We ran r2SCAN meta-GGA on C2 Lu1 Ta1 (R-3m, #166) and found that its V/N is 12 Å^3/atom. We ran r²SCAN+rVV10 on Al1 In1 P2 (P-42c, #112) and found that its V/N is 23 Å^3/atom. When Mg1 O2 Sn1 (Pca21, #29) is calculated with r²SCAN+rVV10, the V/N is 16 Å^3/atom. When Al2 O1 (Fm-3m, #225) is calculated with r2SCAN meta-GGA, the V/N is 15 Å^3/atom. When Ca1 Sn4 (Cmcm, #63) is calculated with r2SCAN meta-GGA, the V/N is 28 Å^3/atom. When As3 Ge1 Na1 Si2 (P63, #173) is calculated with r2SCAN meta-GGA, the V/N is 22 Å^3/atom. We ran r2SCAN meta-GGA on Al2 Be1 Ca1 Gd2 O12 Si2 (I41/acd, #142) and found that its V/N is 10 Å^3/atom. When Ge3Si2O(PO4)6 (P-31c) is calculated with HSE06 hybrid DFT, the V/N is 13 Å^3/atom. When Ge3Si2O(PO4)6 (P-31c) is measured, the volume is 12.69 Å³/atom (diffraction). When Ge2 Ru2 Sc1 (Pbcm, #57) is calculated with r2SCAN meta-GGA, the V/N is 16 Å^3/atom. When Gd3Ga5O12 (Ia-3d) is calculated with r2SCAN meta-GGA, the V/N is 12 Å^3/atom. In experiments on Gd3Ga5O12 (Ia-3d), the volume is 11.87 Å³/atom (diffraction). When Ge1 Mg1 Pt1 (Pnma, #62) is calculated with r2SCAN meta-GGA, the V/N is 17 Å^3/atom. We ran r²SCAN+rVV10 on Bi1 Ge1 Te2 (R-3m, #166) and found that its V/N is 29 Å^3/atom. We ran r2SCAN meta-GGA on N3 W1 Y1 (R-3, #148) and found that its V/N is 13 Å^3/atom. When Hg2 O4 W1 (P21/c, #14) is calculated with HSE06 hybrid DFT, the V/N is 20 Å^3/atom. We ran r2SCAN meta-GGA on Au1 La1 Sr1 Te3 (Pnma, #62) and found that its V/N is 33 Å^3/atom. When Al1 Ga2 N3 (Imm2, #44) is calculated with r2SCAN meta-GGA, the V/N is 11 Å^3/atom.